We ran HSE06 on Ti4Rh4AsP3 (P-43m) and found that its lattice parameter along the a axis is 5.727 Å, its calculated density is 6.816 g/cc and its mean nearest-neighbour distance is 2.469 Å.

We ran HSE06 on tetragonal Ba2S2Te2Zr (I4/mmm) (under uniaxial strain of +1.5% in the [001] direction) and found that its lattice parameter along the a axis is 5.018 Å, its c is 17.74 Å, its calculated density is 5.095 g/cc, its mean nearest-neighbour distance is 2.893 Å, its min. Te–1NN distance is 2.944 Å and its distance from Te to its farthest first-shell neighbor is 2.944 Å.

When triclinic Ag2S3SeSnSr (P1) (under uniaxial strain of -0.75% in the [010] direction) is calculated with HSE06, the lattice parameter along the a axis is 6.389 Å, the b-axis lattice constant is 6.367 Å, the c is 6.414 Å, the calculated density is 4.940 g/cc, the mean nearest-neighbour distance is 2.526 Å and the min. Sr–1NN distance is 3.165 Å.

When tetragonal IrLaPdSb2 (P4/nmm) is calculated with r²SCAN, the lattice parameter along the a axis is 4.635 Å, the c is 10.43 Å, the calculated density is 10.09 g/cc, the mean nearest-neighbour distance is 2.798 Å, the min. Ir–1NN distance is 2.598 Å and the distance from Ir to its farthest first-shell neighbor is 2.617 Å.

We ran PBEsol on orthorhombic Au3Fe2Ir2Pt (Pmmm) and found that its lattice parameter along the a axis is 3.930 Å, its b-axis lattice constant is 3.931 Å, its c is 7.676 Å, its calculated density is 17.95 g/cc, its mean nearest-neighbour distance is 2.727 Å and its min. Au–1NN distance is 2.732 Å.

When monoclinic CoNi6Pd2 (C2/m) is calculated with PBEsol, the lattice parameter along the a axis is 10.72 Å, the b-axis lattice constant is 3.557 Å, the c is 5.681 Å, the calculated density is 10.09 g/cc, the mean nearest-neighbour distance is 2.461 Å and the conventional unit cell angle β is 108.4 deg.

We ran HSE06 on trigonal CdCoCsH6 (P312) (under 3 GPa) and found that its lattice parameter along the a axis is 4.689 Å, its c is 6.055 Å, its calculated density is 4.470 g/cc and its mean nearest-neighbour distance is 1.717 Å.

When hexagonal delafossite CuO2Y ((0001) plane strained biaxially by -3%) is calculated with HSE06, the lattice parameter along the a axis is 3.417 Å, the c is 11.62 Å, the calculated density is 5.216 g/cc, the mean nearest-neighbour distance is 1.933 Å, the min. Cu–1NN distance is 1.829 Å and the distance from Cu to its farthest first-shell neighbor is 1.829 Å. In the lab, unstrained CuO2Y (P63/mmc) shows a = 3.522, c = 11.42 Å (powder).

We ran r²SCAN on PbSrHf2O6 (P4/mmm) (at 6 GPa) and found that its lattice parameter along the a axis is 4.069 Å, its c is 8.142 Å, its calculated density is 9.211 g/cc, its mean nearest-neighbour distance is 2.199 Å and its avg. NN distance at the Hf site (6 neighbors) is 2.035 Å.

When tetragonal FePtRh (I4mm) is calculated with PBEsol (remark: not the ground state), the lattice parameter along the a axis is 2.688 Å, the c is 11.06 Å, the calculated density is 14.70 g/cc, the mean nearest-neighbour distance is 2.580 Å, the min. Pt–1NN distance is 2.625 Å and the distance from Pt to its farthest first-shell neighbor is 2.767 Å.

When rhombohedral AlGe4In3O14 (R-3m) is calculated with HSE06, the lattice parameter along the a axis is 6.806 Å, the c is 16.64 Å, the calculated density is 6.611 g/cc and the mean nearest-neighbour distance is 1.908 Å.

We ran r2SCAN+D3(BJ) on monoclinic ordered Hf0.8Zr0.2S2 (C2/m) and found that its lattice parameter along the a axis is 13.30 Å, its b-axis lattice constant is 3.630 Å, its c is 13.87 Å, its calculated density is 5.592 g/cc, its mean nearest-neighbour distance is 2.535 Å and its conventional unit cell angle β is 93.24 deg.

When tetragonal CoCr8 (I4/mmm) is calculated with PBEsol, the lattice parameter along the a axis is 8.421 Å, the c is 2.819 Å, the calculated density is 7.890 g/cc, the mean nearest-neighbour distance is 2.417 Å, the min. Cr–1NN distance is 2.400 Å and the distance from Cr to its farthest first-shell neighbor is 2.453 Å.

We ran PBEsol on trigonal AuCo2Cu2In (P3m1) (under 16 GPa) and found that its lattice parameter along the a axis is 4.097 Å, its c is 5.087 Å, its calculated density is 12.50 g/cc, its mean nearest-neighbour distance is 2.477 Å, its min. Co–1NN distance is 2.474 Å and its distance from Co to its farthest first-shell neighbor is 2.883 Å.

We ran r²SCAN on orthorhombic Ga4Zr3 (Immm) and found that its lattice parameter along the a axis is 3.822 Å, its b-axis lattice constant is 3.910 Å, its c is 17.46 Å, its calculated density is 7.035 g/cc, its mean nearest-neighbour distance is 2.588 Å and its min. Zr–1NN distance is 2.798 Å.

When triclinic CuMnO2 (P-1) (under uniaxial strain of -2% in the [100] direction) is calculated with HSE06, the lattice parameter along the a axis is 2.822 Å, the b-axis lattice constant is 3.182 Å, the c is 5.916 Å, the calculated density is 5.409 g/cc, the mean nearest-neighbour distance is 1.860 Å and the min. Mn–1NN distance is 1.906 Å. In the lab, CuMnO2 (triclinic distorted delafossite, C-1 setting, P-1) shows a = 5.575, b = 2.88, c = 5.893 Å (2 K, neutron powder diffraction, on the paper's own axes). In the lab, unstrained CuMnO2 (crednerite, C2/m) shows a density of 5.34 g/cm³.

When orthorhombic MnPd11 (Immm) (ferromagnetically ordered) is calculated with PBEsol, the lattice parameter along the a axis is 3.865 Å, the b-axis lattice constant is 7.747 Å, the c is 11.60 Å, the calculated density is 11.72 g/cc and the mean nearest-neighbour distance is 2.707 Å.

When Pb3HgS4 (Pmm2) is calculated with r²SCAN, the lattice parameter along the a axis is 4.230 Å, the b-axis lattice constant is 11.65 Å, the c is 4.213 Å, the calculated density is 7.600 g/cc and the mean nearest-neighbour distance is 2.784 Å.

We ran r2SCAN+rVV10 on monoclinic Mo2Te6W (C2/m) ((001) plane strained biaxially by +1.2%) and found that its lattice parameter along the a axis is 14.85 Å, its b-axis lattice constant is 3.554 Å, its c is 10.69 Å, its calculated density is 8.007 g/cc, its mean nearest-neighbour distance is 2.682 Å and its min. Mo–1NN distance is 2.591 Å.

When monoclinic LuO6SbSr2 (C2/m) is calculated with r²SCAN, the lattice parameter along the a axis is 10.00 Å, the b-axis lattice constant is 5.798 Å, the c is 5.836 Å, the calculated density is 6.823 g/cc, the mean nearest-neighbour distance is 2.115 Å and the conventional unit cell angle β is 125.2 deg. Experimentally, LuO6SbSr2 (cubic, Fm-3m) has a density of 6.9 g/cm³.

When monoclinic N2OZr2 (C2/m) ((100) plane strained biaxially by +2%) is calculated with r²SCAN, the lattice parameter along the a axis is 13.37 Å, the b-axis lattice constant is 3.364 Å, the c is 8.402 Å, the calculated density is 6.069 g/cc, the mean nearest-neighbour distance is 2.151 Å and the min. O–1NN distance is 2.207 Å.

We ran r²SCAN on hexagonal Al3Ru (P6_3/mmc) ((11-20) plane strained biaxially by +2%) and found that its lattice parameter along the a axis is 4.256 Å, its c is 8.107 Å, its calculated density is 4.833 g/cc, its mean nearest-neighbour distance is 2.549 Å, its min. Ru–1NN distance is 2.430 Å and its distance from Ru to its farthest first-shell neighbor is 2.862 Å.

We ran r²SCAN on monoclinic S7SeSn2Zr2 (Cm) and found that its lattice parameter along the a axis is 12.89 Å, its b-axis lattice constant is 7.441 Å, its c is 7.343 Å, its calculated density is 4.121 g/cc, its mean nearest-neighbour distance is 2.555 Å and its conventional unit cell angle β is 124.2 deg.

We ran r²SCAN on tetragonal Ga3Zn (P4/mmm) (under uniaxial strain of +1% in the [110] direction) and found that its lattice parameter along the a axis is 2.762 Å, its c is 8.912 Å, its calculated density is 6.705 g/cc, its mean nearest-neighbour distance is 2.762 Å, its min. Zn–1NN distance is 2.762 Å and its distance from Zn to its farthest first-shell neighbor is 2.858 Å.